Simulation summary

Calculations on a (10-11) slab of calcium zirconium oxide CaZrO3 [R-3, No. 148] (9.2 Å thick layer) with LDA yield a conduction band minimum below the vacuum level of 1.80 eV.
Calculations on a free-standing 2D crystal of zirconium selenide ZrSe2 [P6_3mc, No. 186] (1L) with r2SCAN+rVV10 yield a conduction band minimum below the vacuum level of 5.15 eV. When ZrSe2 (P-3m1) is measured, the electron affinity is 5.02 eV ((001) face, photoemission threshold minus known band gap).
Calculations on a (001) slab of pyrite-type GeN2 (9.4 Å thick layer) with N12 yield a conduction band minimum below the vacuum level of 3.48 eV.
Calculations on a (010) slab of francium lithium arsenide FrLi2As [Pmmn, No. 59] (17.6 Å thick layer) with HISS yield a conduction band minimum below the vacuum level of 1.76 eV.
With HISS+SOC, we obtain for a (110) slab of MgSbSe2Br [C2/m, No. 12] (11.3 Å thick layer) a conduction band minimum below the vacuum level of 4.00 eV.
Calculations on a (0001)-cut slab of barium nickel fluoride Ba2NiF6 (thickness t ≈ 9 Å (ordered-cell indices), Pb substitution at the outermost Ba sites) with r2SCAN yield a conduction band minimum below the vacuum level of 2.60 eV.
Calculations on a (110) slab of lead tin selenide Pb3SnSe4 [P4/mmm, No. 123] (12.1 Å thick layer) with HSE06 yield a conduction band minimum below the vacuum level of 3.20 eV.
Calculations on the (010) surface of BiVO4 [Pbcn] (11.9 Å film) with r2SCAN yield a conduction band minimum below the vacuum level of 4.83 eV.